According to PBE+D3(BJ), a freestanding sheet of WS<sub>2</sub> (tungsten sulfide) (space group P6<sub>3</sub>/mmc, #194) (2-layer stack) has a cleavage energy of 0.58 J/m².
At the r2SCAN level, a (110)-oriented surface of chalcopyrite CuInTe<sub>2</sub> (film thickness 8.9 Å) shows an electron affinity of 3.97 eV.
According to B3LYP, a neutral gallium monovacancy (next to 4 As) in As<sub>2</sub>GaIn<sub>2</sub>P (space group P1, #1) (supercell size: 24 atoms) has a net spin moment of the cell of 1.002 μB and a largest spin moment on one atom of 0.196 μB.
At the SevenNet-0 (machine-learned potential) level, the Ru-Rh-Al compound RuRhAl<sub>2</sub> (space group P4/mmm, #123) shows a bulk modulus of 189 GPa.
According to r2SCAN0, ordered Al<sub>0.5</sub>Ga<sub>0.5</sub>PSe<sub>4</sub> (space group C2, #5) has a calculated widest gap near the Fermi level of 2.644 eV and a calculated gap between filled and empty levels of 2.644 eV.
At the PET-MAD-S 1.6 (machine-learned potential) level, orthorhombic O<sub>3</sub>SrZr (space group Pnma, #62) shows a volume of 13.9 Å³ per atom. Experimentally, it has a volume of 13.79 Å³/atom (diffraction).
At the PBEsol level, a (010)-oriented slab of ordered Cs<sub>0.5</sub>Rb<sub>0.5</sub> (≈13-Å-thick layer, indices in the ordered crystal's lattice basis) shows a density of states within about 0.2 eV of the Fermi level of 1.055 states/eV per atom.
According to PBE, ordered Sr<sub>0.5</sub>Ca<sub>0.5</sub>F<sub>2</sub> (space group P4/mmm, #123) has a volume of 15.3 Å³ per atom.
According to HSE03, a freestanding sheet of Hf<sub>4</sub>SSe<sub>11</sub>Zr<sub>2</sub> has an electron affinity of 4.97 eV.
According to SevenNet-l3i5 (machine-learned potential), the Y-Ni-Rh compound YNiRh<sub>4</sub> (space group Cmmm, #65) has an elastic Debye temperature of 338.7 K.
At the PET-OMat-S (machine-learned potential) level, Ba2ZrMnO6 (space group P4/mmm) (remark: not the ground state) shows a volume of 13.9 Å³ per atom.
At the PBE+D3(BJ) level, a 2D form of W3ReS6Se2 (space group Cm, No. 8) (1 monolayer) (remark: doubtful) shows a work function of 4.03 eV.
According to vdW-DF-cx, a freestanding sheet of C (space group R-3m, #166) (2-layer stack) has a cleavage energy of 0.53 J/m².
According to rigid-ion Morse (force field), a (11-20)-oriented surface of layered alpha-AlLiO<sub>2</sub> (film thickness 5.7 Å) has a surface energy of 2.58 J/m².
According to PET-MAD-S 1.6 (machine-learned potential), ordered InSb<sub>0.2</sub>P<sub>0.2</sub>As<sub>0.6</sub> (space group P1, #1) has a volume of 29.0 Å³ per atom.
According to LDA, Mn substituting for Mo in MoCu2Rh (space group P-6m2) (11.1% Mn) has a density of states within about 0.4 eV of the Fermi level of 0.862 states/eV per atom, a spin polarisation near the Fermi level of 0.71 %, a net spin moment of the cell of 2.211 μB and a largest spin moment on one atom of 1.806 μB.
At the PBEsol level, Ag<sub>2</sub>MgS<sub>4</sub>Si (space group I-4, #82) shows a lattice constant a of 5.605 Å and a lattice constant c of 10.72 Å.
According to PBE, the (110) surface of TiS2 (space group Pca21) (12.7 Å film) has a calculated smallest direct gap of 0.569 eV.
According to WC, a (110)-oriented slab of Ti-Fe compound TiFe (with a thickness of about 12 Å) has a density of states within about 0.2 eV of the Fermi level of 0.691 states/eV per atom.
At the PBE level, the (11-20) surface of La2CCl (space group R-3m) (5.7 Å film) shows a density of states within about 0.2 eV of the Fermi level of 0.865 states/eV per atom.
At the PBEsol level, PdPtSn8 (space group C222) shows a density of states within about 0.4 eV of the Fermi level of 0.374 states/eV per atom, a shear modulus (Hill average) of 31.03 GPa, a Young's modulus (Hill average) of 81.27 GPa, a highest zone-centre vibration of the computed cell of 164.6 cm⁻¹, an energy of mixing from PtSn4 and PdSn4 in the Ccce structure of 1.816 meV/atom and a Poisson's ratio (Hill average) of 0.310.
According to HSE06@PBE, a (100)-oriented surface of O<sub>2</sub>Si (space group Pna2<sub>1</sub>, #33) (film thickness 10.2 Å) has a calculated band gap of 4.20 eV. In the lab, bulk O2Si (α-quartz, P3121) shows a band gap of 8.9 eV.
At the PBE level, a (100)-oriented surface of TiVO<sub>4</sub> (titanium vanadium oxide) (space group Cmmm, #65) (film thickness 13.0 Å) shows a work function of 5.60 eV.
At the PW91 level, CoPt2Ni2 (space group Imm2) shows a net magnetic moment of 0.76 μB per atom.
According to PBEsol, beta-SiZr has a lattice constant a of 3.731 Å, a lattice constant b of 9.886 Å and a lattice constant c of 3.745 Å. In experiments on it, a = 3.764, b = 9.917, c = 3.748 Å (diffraction, on the paper's own axes).
According to PBEsol, a neutral yttrium monovacancy in rock salt AsY (space group Fm-3m, #225) (supercell size: 32 atoms) has a mean outward shift of the defect site's first shell of neighbours of 0.009 Å and a largest shift of a host atom of 0.026 Å.
According to PBEsol, a neutral O interstitial in Ba2NbTiO6 (space group P4/mmm) (30-atom cell, from the pure elements) has a formation energy of -0.29 eV.
At the PET-MAD-S 1.6 (machine-learned potential) level, the (100) surface of NaAlGe (space group P4/nmm) (10.5 Å film) shows a surface energy of 0.63 J/m².
According to PBE, Cs3Bi (space group Fm-3m) has a lattice constant a of 9.518 Å, a density of 4.682 g/cm³, a mean distance to the nearest neighbour of 4.121 Å and a mean distance from Bi to its 8 nearest neighbours of 4.121 Å. Measurements on it find a = 9.31 Å (powder, X-ray diffraction) and a density of 4.92 g/cm³ (β).
At the HSE06@PBE level, a freestanding sheet of rhombohedral GeSe (2-layer stack) (remark: doubtful) shows an ionization potential of 4.79 eV. Experiment gives GeSe (orthorhombic layered, Pnma) an ionisation energy of 5.48 eV (XPS).
According to PBE, neutral interstitial fluorine in InVC<sub>2</sub> (indium vanadium carbide) (space group R3m, #160) (vs. pure elements, 28 atoms/cell) (remark: doubtful: it includes the strain energy of another functional's geometry) has a formation energy of -0.33 eV.
According to PBE, a (110)-oriented surface of cubic F<sub>6</sub>K<sub>2</sub>Si (space group Fm-3m, #225) (film thickness 8.8 Å) has a mean distance to the nearest neighbour of 1.971 Å, a distance between the film's outermost nuclei of 8.116 Å and a shortest distance between two atoms of 1.704 Å.